We ran PBEsol on IrNiGe2 [P21/m] and found that its density ρ is 11.36 g/cm³, its avg. NN distance r<sub>NN</sub> is 2.408 Å, its cell length a is 5.265 Å, its lattice parameter b is 3.604 Å, its cell length c is 6.107 Å and its conventional unit cell angle β is 90.09 degrees.
We ran PBEsol on Ga<sub>2</sub>TeS [P4/mmm, no. 123] and found that its density ρ is 5.854 g/cm³, its avg. NN distance r<sub>NN</sub> is 2.764 Å, its cell length a is 3.917 Å, its cell length c is 5.528 Å and its avg. NN distance at the Ga site (6 neighbors) is 2.768 Å.
When NaVS<sub>2</sub> [P-3m1, no. 164] is calculated with PBE, the density ρ is 3.126 g/cm³, the avg. NN distance r<sub>NN</sub> is 2.561 Å, the cell length a is 3.563 Å, the cell length c is 6.671 Å and the shortest interatomic distance involving V is 2.462 Å.
When HgSn2ZnO4 [P4/nmm] is calculated with PBE+D3(BJ), the density ρ is 7.560 g/cm³, the avg. NN distance r<sub>NN</sub> is 2.142 Å, the cell length a is 3.866 Å, the cell length c is 16.68 Å and the avg. NN distance at the Hg site (4 neighbors) is 2.348 Å.
We ran PBE on In<sub>2</sub>GaAlP<sub>4</sub> [Pm, no. 6] and found that its density ρ is 3.982 g/cm³, its avg. NN distance r<sub>NN</sub> is 2.431 Å, its cell length a is 6.644 Å, its lattice parameter b is 4.030 Å, its cell length c is 7.011 Å and its conventional unit cell angle β is 90.02 degrees.
When RuCoNiAl<sub>6</sub> [Imm2, no. 44] is calculated with PBEsol, the density ρ is 4.566 g/cm³, the avg. NN distance r<sub>NN</sub> is 2.442 Å, the cell length a is 4.011 Å, the lattice parameter b is 5.709 Å, the cell length c is 12.09 Å and the average Al-site bond length (first coordination sphere) is 2.685 Å.
We ran PBEsol on SrCaO<sub>2</sub> [P-6m2, no. 187] and found that its density ρ is 4.394 g/cm³, its avg. NN distance r<sub>NN</sub> is 2.454 Å, its cell length a is 3.412 Å, its cell length c is 5.984 Å and its avg. NN distance at the Sr site (6 neighbors) is 2.515 Å.
When PtCd<sub>2</sub> [Fm-3m, no. 225] is calculated with PBEsol, the density ρ is 11.06 g/cm³, the avg. NN distance r<sub>NN</sub> is 2.736 Å, the cell length a is 6.318 Å and the avg. NN distance at the Cd site (4 neighbors) is 2.736 Å.
When WPt<sub>2</sub>Si<sub>3</sub> [Pmc2<sub>1</sub>, no. 26] is calculated with r2SCAN, the density ρ is 12.34 g/cm³, the avg. NN distance r<sub>NN</sub> is 2.439 Å, the cell length a is 3.499 Å, the lattice parameter b is 9.195 Å, the cell length c is 5.505 Å and the avg. NN distance at the W site (10 neighbors) is 2.671 Å.
When Ba<sub>2</sub>ScNbO<sub>6</sub> [Amm2, no. 38] is calculated with r2SCAN, the density ρ is 5.935 g/cm³, the avg. NN distance r<sub>NN</sub> is 2.138 Å, the cell length a is 8.255 Å, the lattice parameter b is 5.861 Å, the cell length c is 5.882 Å and the avg. NN distance at the Sc site (6 neighbors) is 2.118 Å.
We ran r2SCAN on C-type yttrium(III) oxide ((001) in-plane biaxial strain of +1.2%) and found that its density ρ is 4.963 g/cm³, its avg. NN distance r<sub>NN</sub> is 2.261 Å, its shortest Y–neighbor distance in the first coordination shell is 2.255 Å, its maximum first-shell Y–neighbour separation r<sub>max</sub> is 2.348 Å and its out-of-plane strain normal to (001) is -1.231 %. Experimentally, unstrained Y2O3 (bcc, Ia-3) has a density of 5.03 g/cm³.
We ran PBEsol on In<sub>2</sub>Ga<sub>2</sub>AlAs<sub>5</sub> [R3m, no. 160] (R3m configuration, 21% heteroatomic pairs) and found that its density ρ is 5.141 g/cm³, its avg. NN distance r<sub>NN</sub> is 2.498 Å, its cell length a is 4.126 Å and its cell length c is 101.3 Å.
When HfWTe<sub>4</sub> [P2/m, no. 10] is calculated with rev-vdW-DF2, the density ρ is 8.932 g/cm³, the avg. NN distance r<sub>NN</sub> is 2.789 Å, the cell length a is 6.435 Å, the lattice parameter b is 3.717 Å, the cell length c is 6.783 Å and the conventional unit cell angle β is 90.31 degrees.
We ran r2SCAN on Li<sub>3</sub>Ga<sub>2</sub> [R-3m, no. 166] and found that its density ρ is 3.598 g/cm³ and its cell length c is 13.78 Å. In the lab, it shows a = 4.367, c = 13.896 Å (Al2Li3 type).
When Li<sub>2</sub>CaSi [Pm-3m, no. 221] is calculated with PBE, the density ρ is 1.688 g/cm³, the avg. NN distance r<sub>NN</sub> is 2.734 Å and the cell length a is 6.860 Å.
When Mn<sub>2</sub>ZrTiO<sub>6</sub> [R3, no. 146] is calculated with PBEsol (remark: not the ground state), the density ρ is 5.064 g/cm³, the avg. NN distance r<sub>NN</sub> is 2.006 Å, the cell length a is 5.278 Å and the cell length c is 14.06 Å.
We ran PBEsol on Nb3AsP2 [Cm] (Cm order with 42% unlike pairs) and found that its density ρ is 7.162 g/cm³, its avg. NN distance r<sub>NN</sub> is 2.532 Å, its cell length a is 11.88 Å, its lattice parameter b is 3.342 Å, its cell length c is 10.13 Å and its conventional unit cell angle β is 106.5 degrees.
When In<sub>2</sub>Pd<sub>3</sub>Ge [R-3m, no. 166] is calculated with PBE, the density ρ is 9.533 g/cm³, the avg. NN distance r<sub>NN</sub> is 2.662 Å, the cell length a is 5.671 Å, the cell length c is 11.66 Å and the avg. NN distance at the In site (16 neighbors) is 3.188 Å.
When CdSnO<sub>2</sub> [I4mm, no. 107] is calculated with PBE, the density ρ is 5.876 g/cm³, the avg. NN distance r<sub>NN</sub> is 2.187 Å, the cell length a is 3.908 Å, the cell length c is 9.736 Å and the avg. NN distance at the Cd site (4 neighbors) is 2.297 Å.
We ran r2SCAN+D3(BJ) on HfSSe [P2<sub>1</sub>/m, no. 11] and found that its density ρ is 6.728 g/cm³, its avg. NN distance r<sub>NN</sub> is 2.572 Å, its cell length a is 6.091 Å, its lattice parameter b is 3.682 Å, its cell length c is 6.372 Å and its conventional unit cell angle β is 90.76 degrees.
We ran PBEsol on CdZn<sub>2</sub>Se<sub>2</sub>Te [Imm2, no. 44] and found that its density ρ is 6.906 g/cm³, its avg. NN distance r<sub>NN</sub> is 2.671 Å, its cell length a is 3.839 Å, its lattice parameter b is 5.565 Å, its cell length c is 11.90 Å and its avg. NN distance at the Zn site (6 neighbors) is 2.741 Å.
We ran PBEsol on SnCd<sub>2</sub>Se<sub>2</sub>Te [P-3m1, no. 164] and found that its density ρ is 6.913 g/cm³, its avg. NN distance r<sub>NN</sub> is 2.896 Å, its cell length a is 4.172 Å, its cell length c is 10.02 Å and its avg. NN distance at the Cd site (6 neighbors) is 2.917 Å.
We ran PBEsol on In<sub>2</sub>GaN<sub>3</sub> [I-4m2, no. 119] and found that its density ρ is 6.736 g/cm³, its avg. NN distance r<sub>NN</sub> is 2.063 Å, its cell length a is 3.398 Å, its cell length c is 14.58 Å and its avg. NN distance at the N site (4 neighbors) is 2.091 Å.
When NbAs [I41md] is calculated with r2SCAN, the density ρ is 7.931 g/cm³, the avg. NN distance r<sub>NN</sub> is 2.623 Å, the cell length a is 3.456 Å, the cell length c is 11.77 Å and the avg. NN distance at the Nb site (6 neighbors) is 2.627 Å. Experimentally, it has a density of 7.93 g/cm³ (tetragonal) and a = 3.453, c = 11.672 Å.
We ran PBEsol on Sc<sub>5</sub>GaN<sub>6</sub> [C2/m, no. 12] and found that its density ρ is 4.810 g/cm³, its avg. NN distance r<sub>NN</sub> is 2.200 Å, its cell length a is 13.71 Å, its lattice parameter b is 3.138 Å, its cell length c is 6.239 Å and its conventional unit cell angle β is 103.2 degrees.
We ran PBEsol on Co<sub>2</sub>Ag<sub>3</sub>Ru [P2/m, no. 10] and found that its density ρ is 10.60 g/cm³, its avg. NN distance r<sub>NN</sub> is 2.594 Å, its cell length a is 4.800 Å, its lattice parameter b is 2.679 Å, its cell length c is 6.619 Å and its conventional unit cell angle β is 93.47 degrees.
We ran PBE on Ti3NbO8 [P2/m] and found that its density ρ is 4.579 g/cm³, its avg. NN distance r<sub>NN</sub> is 1.984 Å, its cell length a is 4.707 Å, its lattice parameter b is 2.982 Å, its cell length c is 9.418 Å and its conventional unit cell angle β is 90.58 degrees.
When TiGeO4 [Pmn21] is calculated with PBEsol, the density ρ is 5.155 g/cm³, the avg. NN distance r<sub>NN</sub> is 1.904 Å, the cell length a is 2.910 Å, the lattice parameter b is 9.044 Å, the cell length c is 4.516 Å and the avg. NN distance at the Ti site (6 neighbors) is 1.951 Å.
When KScNb<sub>2</sub>O<sub>6</sub> [Amm2, no. 38] is calculated with r2SCAN, the density ρ is 4.691 g/cm³, the avg. NN distance r<sub>NN</sub> is 2.076 Å, the cell length a is 7.953 Å, the lattice parameter b is 5.545 Å, the cell length c is 5.873 Å and the avg. NN distance at the Nb site (6 neighbors) is 2.016 Å.
We ran r2SCAN on B<sub>5</sub>Sb<sub>3</sub>As<sub>2</sub> [Imm2, no. 44] and found that its density ρ is 5.792 g/cm³, its avg. NN distance r<sub>NN</sub> is 2.142 Å, its cell length a is 3.588 Å, its lattice parameter b is 17.98 Å, its cell length c is 5.060 Å and its avg. NN distance at the Sb site (4 neighbors) is 2.252 Å.
We ran PBEsol on Sn<sub>2</sub>SSe [R-3m, no. 166] and found that its density ρ is 5.798 g/cm³, its avg. NN distance r<sub>NN</sub> is 2.902 Å, its cell length a is 4.136 Å, its cell length c is 20.21 Å and its avg. NN distance at the Sn site (6 neighbors) is 2.923 Å.
We ran PBE on LuFeTe<sub>3</sub> [Pm-3m, no. 221] and found that its density ρ is 7.474 g/cm³, its avg. NN distance r<sub>NN</sub> is 2.787 Å, its cell length a is 5.147 Å and its avg. NN distance at the Lu site (12 neighbors) is 3.639 Å.